* pyrochlore scandium disilicate (No. 227): DFT-r2SCAN ν_VRH 0.245, speed of sound (longitudinal, polycrystalline) 10.69 km s⁻¹, polycrystalline transverse sound velocity 6.214 km s⁻¹, Debye temperature from elastic constants 981.7 K
* CrPdAgAu (No. 47): DFT-HSE06 ν_VRH 0.340, speed of sound (longitudinal, polycrystalline) 3.864 km s⁻¹, polycrystalline transverse sound velocity 1.904 km s⁻¹, Debye temperature from elastic constants 250.2 K
* WNi3 (No. 223): DFT-HSE06 ν_VRH 0.372
* aluminum antimonide (No. 216): SOGGA11 ν_VRH 0.304, speed of sound (longitudinal, polycrystalline) 4.594 km s⁻¹, polycrystalline transverse sound velocity 2.437 km s⁻¹, Debye temperature from elastic constants 262.6 K [measured: Poisson's ratio = 0.268 (isotropic average of measured elastic constants), longitudinal speed of sound = 4.91 km/s, transverse speed of sound = 2.84 km/s, Debye temperature = 292 K (zincblende, 300 K)]
* GdPd4In (No. 216): SevenNet-0 (machine-learned potential) ν_VRH 0.408, speed of sound (longitudinal, polycrystalline) 3.928 km s⁻¹, polycrystalline transverse sound velocity 1.545 km s⁻¹, Debye temperature from elastic constants 197.0 K
* Ni6CoPt (P-6m2): DFT-r2SCAN ν_VRH 0.386, speed of sound (longitudinal, polycrystalline) 5.118 km s⁻¹, polycrystalline transverse sound velocity 2.209 km s⁻¹, Debye temperature from elastic constants 331.4 K
* Zr3Al2O (P4132): DFT-PBEsol ν_VRH 0.243, speed of sound (longitudinal, polycrystalline) 6.737 km s⁻¹, polycrystalline transverse sound velocity 3.926 km s⁻¹, Debye temperature from elastic constants 511.6 K
* NbW2Mo (Fm-3m): DFT (LDA) ν_VRH 0.315